r2SCAN+rVV10, harmonic run on Heusler Ru2TiSn finished: softest optical mode frequency at the Γ point (r2SCAN, negative for an unstable mode) = 217 cm-1, frequency of the top phonon branch at Γ at the r2SCAN level, ignoring LO-TO splitting = 235 cm-1, minimum r2SCAN phonon frequency at cell-doubling zone-boundary points (negative if imaginary) = 125 cm-1, largest imaginary phonon frequency (r2SCAN, given as negative, 0 if none) = 0 cm-1, highest lattice vibrational frequency from the r2SCAN meta-GGA = 329 cm-1, r²SCAN mean phonon frequency = 199 cm-1
r2SCAN+rVV10 run on cubic magnesium antimonide (P213) finished: shear modulus = 20 GPa, E-modulus = 53 GPa; vs expt.: Mg3Sb2 (P-3m1): shear modulus = 15.7 GPa (resonant ultrasound spectroscopy), Young's modulus = 41 GPa (approximate value)